Simulation summary

compound, symmetry, functional, volume [Å³ per atom], experiment
Sr2Pt2Al3, C2/m, MACE-MPA-0 (machine-learned potential), 22.5, -
Cu2GeS2Se, Imm2, PBEsol, 18.9, -
rhombohedral Cu6Pt, R-3, PET-OMat-S (machine-learned potential), 12.5, -
tetragonal MnK2Cl4Br2, I4/mmm, r2SCAN, 27.1, -
orthorhombic Mo5Ta4, Fmmm, PBEsol, 16.2, -
tetragonal ZnLiPO4, I-4, MACE-MPA-0 (machine-learned potential), 12.5, ZnLiPO4 (Cc): volume = 11.97 Å³/atom (diffraction)
triclinic NbTa2B4, P1, PET-MAD-S 1.6 (machine-learned potential), 10.4, -
monoclinic IrAsTe, P21/c, r2SCAN, 20.7, -
monoclinic GaCoMo4Se5S3, Cm, r2SCAN, 19.3, -
hexagonal Bi2FeTi3Sc3, P-62m, PBEsol, 20.1, -
monoclinic TiHf11N16, Pm, r2SCAN, 11.9, -
Ga2S2Se, I41md, r2SCAN-L, 24.8, -
Pt3Zn2, P4/mmm, PBEsol, 14.2, -
luzonite Ga3AlAs4, -, r2SCAN, 22.8, -
tetragonal CrMo3, P4/mmm, PET-OMat-S (machine-learned potential), 14.8, -
tetragonal Zn3Zr2, P4/mbm, MACE-MPA-0 (machine-learned potential), 18.2, -
Au2Al, Fmmm, EAM (force field), 17.4, -
trigonal Pt3Ti2ZrSi3, P3m1, PBEsol, 17.3, -
tetragonal InAgS2, -, PET-MAD-S 1.6 (machine-learned potential), 24.6, volume = 24.16 Å³/atom (diffraction)
monoclinic Ni6RhZr2, C2/m, SevenNet-l3i5 (machine-learned potential), 13.6, -
Ba2SiS5, Cm, PBEsol, 26.0, -
monoclinic HgRbSbSe3, P21/c, PET-OMAD-S (machine-learned potential), 30.5, volume = 30.79 Å³/atom (diffraction)
triclinic Ca3Sr2Ba2, P-1, PET-OMAD-S (machine-learned potential), 47.7, -
Hg2Zn4S2Te3Se, Cm, Stillinger-Weber (force field), 26.0, -